{"compound": "ZrTiN2O", "space_group": "Cm, No. 8", "system": "at 20 GPa", "method": "CHGNet 0.3.0 (machine-learned potential)", "average volume per atom [Å^3/atom]": 10.4}
{"compound": "Mn2Pt3Ni3", "space_group": "P4mm, No. 99", "method": "PBEsol", "average volume per atom [Å^3/atom]": 12.8}
{"compound": "WN (tungsten mononitride)", "space_group": "P6_3mc, No. 186", "system": "-3.6% biaxial strain in the (0001) plane", "method": "PBE", "average volume per atom [Å^3/atom]": 11.3, "measured": "unstrained WN (P-6m2): volume = 10.23 Å³/atom (diffraction)"}
{"compound": "rutile hafnium(IV) oxide", "system": "+1% uniaxial strain along [110]", "method": "PBEsol", "average volume per atom [Å^3/atom]": 12.4, "measured": "unstrained HfO2 (P21/c): volume = 11.53 Å³/atom (diffraction)"}